Calculated properties

PBEsol0 run on Mg2MnIBr5 in Cm, spins ferromagnetic finished: largest spin moment on one atom = 4.551 μB
r2SCAN+rVV10 run on MnS6F2 in C2/m, -2.4% biaxial strain parallel to (010) finished: largest spin moment on one atom = 4.536 μB, energy relative to the unstrained cell = 6.912 meV/atom, mean in-plane stress, positive in tension = -2.429 GPa
DFT-LDA run on MoBr4 in C2/m, +0.8% strain applied along the [001] axis finished: largest spin moment on one atom = 0.000 μB
mBEEF run on K2MnGeF6 in R-3, magnetic ordering: UUD finished: largest spin moment on one atom = 4.599 μB, energy relative to the parallel start = -1.508 meV per Mn atom
HSE06 hybrid DFT run on Ca2MnI6 in P-31m, P = 2 GPa finished: largest spin moment on one atom = 4.616 μB
M06-SX run on C14H22CuN4 in P-1, P = 0.5 GPa finished: largest spin moment on one atom = 0.688 μB
HSE06 hybrid DFT run on ZrVS3Se in Pm, +1.5% strain applied along the [010] axis finished: largest spin moment on one atom = 1.180 μB
HSE03 run on PtMn in P4/mmm, +3% biaxial strain in (100), no Poisson relaxation finished: largest spin moment on one atom = 4.347 μB [expt.: unstrained PtMn (P4/mmm): ordered moment 4.3 μB (powder, for Mn, 295 K, neutron diffraction)]
DFT-LDA run on FePd3B4 in Pmm2, spin spiral with a rotation angle of 120° finished: largest spin moment on one atom = 1.006 μB
HSE06 hybrid DFT run on CrTe in I-4m2 (remark: not the ground state) finished: largest spin moment on one atom = 3.777 μB [expt.: CrTe (NiAs type, P63/mmc): ordered moment 2.45 μB (for Cr)]
r2SCAN50 run on MnZnF4 in P-1 (remark: not the ground state) finished: largest spin moment on one atom = 4.497 μB
DFT (PBEsol) run on TaMnCo2 in P4/mmm, spin spiral with a rotation angle of 120° (remark: doubtful) finished: largest spin moment on one atom = 1.616 μB, energy relative to the parallel start = 50.80 meV per Mn atom
r2SCAN+rVV10 run on NiO in I4/mmm, magnetic ordering: UUD finished: largest spin moment on one atom = 1.623 μB [expt.: NiO (NaCl type): ordered moment 1.8 μB (for Ni, low temperature, neutron diffraction)]
DFT-LDA run on CeCoSb2 in P4/nmm, parallel magnetic moments finished: largest spin moment on one atom = 0.873 μB
HSE06 hybrid DFT run on VNi2Se6 in C2/m, lattice fixed to that of VNi2Te6 finished: largest spin moment on one atom = 1.963 μB
DFT-LDA run on UO2Br in Cmcm finished: largest spin moment on one atom = 0.971 μB